crystal & symmetry & case & theory & result & experimental value \\
\hline
L10 MnPd & - & - & r²SCAN & lattice constant a 2.892 Å; lattice constant c 3.558 Å; density 9.005 g/cm³; mean distance to the nearest neighbour 2.710 Å; shortest distance from Pd to its first shell of neighbours 2.710 Å; longest distance from Pd to its first shell of neighbours 2.892 Å & a = 2.877, c = 3.585 Å (diffraction) \\
triclinic STeTl & P1, No. 1 & biaxially strained by +0.75% in the (001) plane & r²SCAN & lattice constant a 4.627 Å; lattice constant b 6.924 Å; lattice constant c 6.970 Å; density 6.267 g/cm³; mean distance to the nearest neighbour 2.673 Å; shortest distance from Te to its first shell of neighbours 2.386 Å & - \\
monoclinic Cu2K2S4Th & C2/m, No. 12 & at p = 6 GPa & HSE & lattice constant a 14.12 Å; lattice constant b 3.910 Å; lattice constant c 7.251 Å; density 4.992 g/cm³; mean distance to the nearest neighbour 2.551 Å; shortest distance from S to its first shell of neighbours 2.336 Å & Cu2K2S4Th (C2/m): a = 14.522, b = 4.026, c = 7.566 Å (on the paper's own axes) \\
monoclinic BeSSeTeZn2 & Cm, No. 8 & - & GGA-PBEsol & lattice constant a 20.31 Å; lattice constant b 3.914 Å; lattice constant c 6.754 Å; density 4.961 g/cm³; mean distance to the nearest neighbour 2.306 Å; β of the conventional cell 109.3 ° & - \\
orthorhombic MgSSeZn & Pmm2, No. 25 & at p = 0.5 GPa & r²SCAN & lattice constant a 3.970 Å; lattice constant b 4.005 Å; lattice constant c 5.664 Å; density 3.700 g/cm³; mean distance to the nearest neighbour 2.406 Å; shortest distance from Se to its first shell of neighbours 2.447 Å & - \\
NiGa2S4 & C2/m & -4.5% uniaxial strain along [010] & rVV10 & lattice constant a 6.436 Å; lattice constant b 3.506 Å; lattice constant c 12.17 Å; density 3.946 g/cm³; mean distance to the nearest neighbour 2.295 Å; shortest distance from S to its first shell of neighbours 2.247 Å & - \\
orthorhombic AgAuCa2Te6Y2 & Amm2, No. 38 & biaxially strained by -1% in the (001) plane & r²SCAN & lattice constant a 11.31 Å; lattice constant b 4.260 Å; lattice constant c 14.60 Å; density 6.269 g/cm³; mean distance to the nearest neighbour 2.901 Å; shortest distance from Te to its first shell of neighbours 2.741 Å & - \\
tetragonal GeSi2 & I-4m2, No. 119 & uniaxial strain ε = -1.2% along [001] & r²SCAN & lattice constant a 3.910 Å; lattice constant c 16.30 Å; density 3.433 g/cm³; mean distance to the nearest neighbour 2.375 Å; shortest distance from Ge to its first shell of neighbours 2.389 Å; longest distance from Ge to its first shell of neighbours 2.393 Å & - \\
orthorhombic NbRh2Zn & Immm, No. 71 & - & GGA-PBEsol & lattice constant a 4.332 Å; lattice constant b 4.332 Å; lattice constant c 6.144 Å; density 10.49 g/cm³; mean distance to the nearest neighbour 2.655 Å; mean distance from Nb to its 8 nearest neighbours 2.655 Å & - \\
rhombohedral ordered HgS0.5Te0.5 & R3m, No. 160 & - & r²SCAN & lattice constant a 4.420 Å; lattice constant c 43.40 Å; density 7.610 g/cm³; mean distance to the nearest neighbour 2.660 Å & - \\
orthorhombic Mg2PdZn & Immm, No. 71 & - & r²SCAN & lattice constant a 4.518 Å; lattice constant b 4.516 Å; lattice constant c 6.404 Å; density 5.603 g/cm³; mean distance to the nearest neighbour 2.768 Å; mean distance from Mg to its 8 nearest neighbours 2.768 Å & - \\
orthorhombic BaF6Pb2 & Immm, No. 71 & at p = 5 GPa & r²SCAN & lattice constant a 4.178 Å; lattice constant b 5.892 Å; lattice constant c 12.46 Å; density 7.211 g/cm³; mean distance to the nearest neighbour 2.520 Å; shortest distance from Pb to its first shell of neighbours 2.506 Å & - \\
orthorhombic CoMn & Pmma, No. 51 & biaxially strained by +0.5% in the (001) plane & r²SCAN & lattice constant a 3.911 Å; lattice constant b 2.425 Å; lattice constant c 4.274 Å; density 9.332 g/cm³; mean distance to the nearest neighbour 2.400 Å; shortest distance from Co to its first shell of neighbours 2.402 Å & - \\
monoclinic MgSe2 & C2/m, No. 12 & - & r²SCAN & lattice constant a 7.227 Å; lattice constant b 4.179 Å; lattice constant c 5.487 Å; density 4.066 g/cm³; mean distance to the nearest neighbour 2.495 Å; mean distance from Se to its nearest neighbour 2.379 Å & - \\
hexagonal cadmium selenide & - & at p = 1 GPa & r²SCAN & lattice constant a 4.316 Å; lattice constant c 7.042 Å; density 5.595 g/cm³; mean distance to the nearest neighbour 2.641 Å; shortest distance from Se to its first shell of neighbours 2.641 Å; longest distance from Se to its first shell of neighbours 2.646 Å & CdSe (cadmoselite, wurtzite type, P63mc) at ambient pressure: density = 5.66 g/cm³ (X-ray density); CdSe (wurtzite, P63mc) at ambient pressure: a = 4.3, c = 7.01 Å (300 K) \\
cubic Ba2O6SnZr & Fm-3m, No. 225 & at p = 1.5 GPa & r²SCAN & lattice constant a 8.306 Å; density 6.729 g/cm³; mean distance to the nearest neighbour 2.241 Å; shortest distance from Sn to its first shell of neighbours 2.064 Å; longest distance from Sn to its first shell of neighbours 2.064 Å; change in volume -0.897 % & - \\
tetragonal ordered Ge0.75Si0.25 & P-4m2, No. 115 & at p = 2 GPa & r²SCAN & lattice constant a 3.935 Å; lattice constant c 5.555 Å; density 4.748 g/cm³; mean distance to the nearest neighbour 2.399 Å; shortest distance from Ge to its first shell of neighbours 2.390 Å; longest distance from Ge to its first shell of neighbours 2.427 Å & - \\
hexagonal Al5Mn & P-62m, No. 189 & biaxially strained by +1% in the (0001) plane & r²SCAN & lattice constant a 4.704 Å; lattice constant c 4.464 Å; density 3.685 g/cm³; mean distance to the nearest neighbour 2.633 Å; shortest distance from Mn to its first shell of neighbours 2.678 Å; longest distance from Mn to its first shell of neighbours 2.716 Å & - \\
monoclinic SrAl4O7 (strontium dialuminate) & C2/c, No. 15 & biaxially strained by +2% in the (001) plane & r²SCAN & lattice constant a 13.32 Å; lattice constant b 9.210 Å; lattice constant c 5.502 Å; density 3.166 g/cm³; mean distance to the nearest neighbour 1.820 Å; shortest distance from Sr to its first shell of neighbours 2.536 Å & SrAl4O7 (C2/c): a = 13.039, b = 9.011, c = 5.536 Å (crystal structure refinement, on the paper's own axes); SrAl4O7 (β, orthorhombic, Cmme): density = 4.84 g/cm³ (single crystal, X-ray density, phase prepared at high pressure) \\
orthorhombic Ca2SSe2Sr & Immm, No. 71 & biaxially strained by -1.2% in the (001) plane & r²SCAN & lattice constant a 4.169 Å; lattice constant b 5.901 Å; lattice constant c 12.77 Å; density 3.782 g/cm³; mean distance to the nearest neighbour 2.940 Å; shortest distance from S to its first shell of neighbours 2.925 Å & - \\
Ta2Li & P21/m & at 5 GPa & r²SCAN & lattice constant a 2.663 Å; lattice constant b 4.704 Å; lattice constant c 8.036 Å; density 12.17 g/cm³; mean distance to the nearest neighbour 2.663 Å; shortest distance from Li to its first shell of neighbours 2.663 Å & - \\
tetragonal MgO2Sn & I4mm, No. 107 & - & HSE06+D3 & lattice constant a 3.799 Å; lattice constant c 9.232 Å; density 4.363 g/cm³; mean distance to the nearest neighbour 2.047 Å; shortest distance from O to its first shell of neighbours 2.014 Å; longest distance from O to its first shell of neighbours 2.149 Å & - \\
rhombohedral AlFe4Si2V & R-3m, No. 166 & biaxially strained by -2.25% in the (10-10) plane & HSE & lattice constant a 3.915 Å; lattice constant c 18.71 Å; density 7.300 g/cm³; mean distance to the nearest neighbour 2.331 Å; shortest distance from V to its first shell of neighbours 2.314 Å; longest distance from V to its first shell of neighbours 2.398 Å & - \\
monoclinic Al2As4Ca3 & C2/c, No. 15 & biaxially strained by +1.2% in the (010) plane & HSE & lattice constant a 13.16 Å; lattice constant b 10.07 Å; lattice constant c 6.716 Å; density 3.537 g/cm³; mean distance to the nearest neighbour 2.622 Å; shortest distance from Ca to its first shell of neighbours 2.914 Å & unstrained Al2As4Ca3 (C2/c): density = 3.71 g/cm³ (X-ray density, X-ray diffraction) \\